With PET-MAD-S 1.6 (machine-learned potential), we obtain for Na2InSbIBr5 (P1) a ΔEf of -1.19 eV per atom. With r²SCAN+rVV10, we obtain for Sb2Te3 (P21/m) a ΔEf of -0.09 eV per atom. In the lab, Sb2Te3 (rhombohedral, R-3m) shows a formation enthalpy of -56.5 kJ/mol (298 K). Calculations on tetragonal HgAl2Se4 (No. 111) with revTPSS yield a ΔEf of -0.67 eV per atom. With PBEsol, we obtain for trigonal Cs2LaAgI6 (No. 164) a ΔEf of -1.47 eV per atom. Calculations on tetragonal Au5InSb (No. 123) with WC yield a ΔEf of 0.02 eV per atom. With r2SCAN, we obtain for CaAu3B (P4mm) a ΔEf of -0.34 eV per atom. Calculations on monoclinic BaN6 (No. 11) with PBEsol (remark: doubtful: two programs disagree under PBEsol) yield a ΔEf of -0.27 eV per atom. Measurements on BaN6 (P21/m) find a formation enthalpy of -22.26 kJ/mol (thermochemical measurement). Calculations on Sr2Sb2O7 (Imma) with TM yield a ΔEf of -2.31 eV per atom. Calculations on orthorhombic WGe5C6 (No. 21) with r²SCAN+SOC yield a ΔEf of 0.53 eV per atom. With PBEsol+D3, we obtain for rhombohedral CsRb2Au3Sb2 (No. 166) (remark: doubtful: it includes the strain energy of another functional's geometry) a ΔEf of -0.36 eV per atom. With r2SCAN, we obtain for tetragonal Ta2V2WCr (No. 99) a ΔEf of 0.03 eV per atom. Calculations on rhombohedral AgZnSH (No. 166) with PET-MAD-S 1.6 (machine-learned potential) yield a ΔEf of -0.18 eV per atom.